Task: estimate the PET-OMat-S (machine-learned potential) result for Hf2Ti3MoN6 (space group Cm).
Answer: volume 10.5 Å³ per atom

Q: What does DFT (r2SCAN) give for Ga3Al3AsP5 (space group Cm)?
A: The mean distance from As to its 4 nearest neighbours is 2.437 Å and the mean distance from P to its 4 nearest neighbours is 2.371 Å.

Task: estimate the MACE-MPA-0 (machine-learned potential) result for N at the O position in CuO (space group P42/mmc) (1 in every 16 substituted).
Answer: substitution energy 2.87 eV

Q: What does DFT (PBE) give for the (100) face of HfZrSi2 (space group Pmn21) (film 5.6 angstroms in thickness)?
A: The work function is 3.76 eV.

Q: What does DFT (PBEsol) give for an isolated sheet of SiS2?
A: The electron affinity is 3.91 eV.

As measured, SnO2 (P42/mnm) has a volume of 11.92 Å³/atom (diffraction).
Q: What does revPBE+D3(BJ) give for rutile SnO2 (space group P42/mnm)?
A: The volume is 12.5 Å³ per atom.

Task: estimate the DFT (PBEsol) result for Bi at the Sn position (site 2 of 2) in PdAuSn8 (space group C2) (1 in every 24 substituted).
Answer: lattice constant a 6.539 Å, lattice constant b 11.51 Å, lattice constant c 6.477 Å, mean distance from the doped site to its 4 nearest neighbours 3.017 Å and change in volume per atom 0.629 %

Q: What does DFT-LDA give for the (010) surface of Cd5HgS6 (space group Cm) (18.9 Å film) (remark: doubtful: it includes the strain energy of another functional's geometry)?
A: The surface energy is 0.57 J/m².

Task: estimate the r2SCAN+rVV10 result for Bi at the Sr position in SrHfO3 (space group Imma) (1 in every 6 substituted) (remark: doubtful).
Answer: net spin moment of the cell 0.500 μB and largest spin moment on one atom 0.208 μB

Q: What does PET-MAD-S 1.6 (machine-learned potential) give for a neutral missing W atom in ZrWC (space group P3m1) (27-atom host supercell, chemical potentials taken from the elemental phases)?
A: The defect formation energy is 3.59 eV.

Q: What does DFT (r2SCAN) give for neutral Sn on the Ge site (site 1 of 2) in Sn3Ge2SiN8 (space group Pm) (calculated in a cell of 28 atoms)?
A: The mean outward shift of the defect site's first shell of neighbours is 0.144 Å and the largest shift of a host atom is 0.174 Å.

Task: estimate the PBE+rVV10L result for the (0001) surface of NbGe2 (space group P6222) (6.8 Å film) (remark: doubtful: it includes the strain energy of another functional's geometry).
Answer: surface energy 2.02 J/m²

Q: What does rev-vdW-DF2 give for Ta6CN2 (space group P312)?
A: The density of states within about 0.4 eV of the Fermi level is 0.304 states/eV per atom.

Q: What does SevenNet-l3i5 (machine-learned potential) give for a neutral Ti vacancy (site 1 of 3) in Ti3Mo3Al2C4 (space group P3m1) (48-atom cell, from the pure elements)?
A: The defect formation energy is 4.25 eV.

Q: What does DFT (PBE) give for the (10-10) face of NbTa2O6 (space group P-3m1) (film 9.4 angstroms in thickness)?
A: The density of states within about 0.2 eV of the Fermi level is 0.388 states/eV per atom.

Task: estimate the DFT (r2SCAN) result for a neutral missing Ni atom in NiCO3 (space group R-3c) (calculated in a cell of 40 atoms).
Answer: net spin moment of the cell 0.000 μB and largest spin moment on one atom 1.706 μB

Task: estimate the DFT (PBE) result for a neutral missing Si atom in WSiC2 (space group P63mc) (32-atom host supercell, chemical potentials taken from the elemental phases).
Answer: defect formation energy 3.88 eV

Q: What does PET-OMat-S (machine-learned potential) give for Li2Sb2Se3S (space group Pm) (remark: doubtful: the cell and its end members may not have kept one structure)?
A: The energy of mixing from LiSbS2 and LiSbSe2 in the P21/m structure is 11.39 meV/atom.

Task: estimate the PBE+D3(BJ) result for a neutral missing Mo atom (site 1 of 3) in WMo3S8 (space group Pmm2) (24-atom host supercell, chemical potentials taken from the elemental phases).
Answer: defect formation energy 6.92 eV

Q: What does r2SCAN+D3(BJ) give for an isolated sheet of P2Se3 (space group P21/c) (3L)?
A: The electron affinity is 3.69 eV.

Task: estimate the SCAN result for P at the S position (next to 5 Pb and 1 Sn) in Pb5SnS3Se3 (space group P1) (1 in every 6 substituted) (remark: doubtful: it includes the strain energy of another functional's geometry).
Answer: substitution energy 1.62 eV

Q: What does DFT-LDA give for the (010) surface of InGaAlN3 (space group Cm) (14.7 Å film)?
A: The ionization potential is 5.51 eV.

As measured, Sb2Se3 (orthorhombic, Pbnm setting, Pnma) has an ionisation energy of 5.13 eV ((100) face, XPS valence band edge and secondary electron cut-off).
Task: estimate the hybrid DFT (HSE06) result for an isolated sheet of Sb2Se3 (space group Pnma) (2L).
Answer: ionization potential 5.32 eV

Task: estimate the DFT (PBE) result for the (110) face of Li2ZnGe (space group F-43m) (film 4.3 angstroms in thickness) (remark: doubtful: it includes the strain energy of another functional's geometry).
Answer: surface energy 0.58 J/m²

Task: estimate the DFT (PBEsol) result for the (010) face of ScAlN2 (space group Cm) (film 5.1 angstroms in thickness).
Answer: electron affinity 2.13 eV

Task: estimate the DFT-LDA result for the (100) surface of NiCo2Si6 (space group Immm) (5.7 Å film) (remark: doubtful: it includes the strain energy of another functional's geometry).
Answer: surface energy 2.03 J/m²

Q: What does MACE-MPA-0 (machine-learned potential) give for InCu3O2 (space group R-3m)?
A: The lowest optical phonon at the zone centre (negative if imaginary) is 37.50 cm⁻¹.

Task: estimate the vdW-DF-cx result for the (11-20) face of PdNi2 (space group P-3m1) (film 6.6 angstroms in thickness).
Answer: density of states within about 0.2 eV of the Fermi level 1.877 states/eV per atom, spin polarisation near the Fermi level -76.05 % and largest spin moment on one atom 0.838 μB

Task: estimate the PET-MAD-S 1.6 (machine-learned potential) result for the (010) face of In2GaAlAs3P (space group Cm) (film 8.2 angstroms in thickness).
Answer: surface energy 0.67 J/m²

Task: estimate the MACE-MPA-0+D3(BJ) (machine-learned potential) result for PbSn3O4 (space group Pmm2).
Answer: volume 18.5 Å³ per atom

Q: What does hybrid DFT (HSE06) give for F substituting for O (next to 2 Fe) in Ba2FeNbO6 (space group P4/mmm) (16.7% F) (remark: not the ground state)?
A: The net spin moment of the cell is 4.123 μB and the largest spin moment on one atom is 3.778 μB.

Task: estimate the MACE-MPA-0+D3(BJ) (machine-learned potential) result for a neutral Y interstitial in LiYS2 (space group R-3m) (28-atom cell, from the pure elements).
Answer: defect formation energy -0.81 eV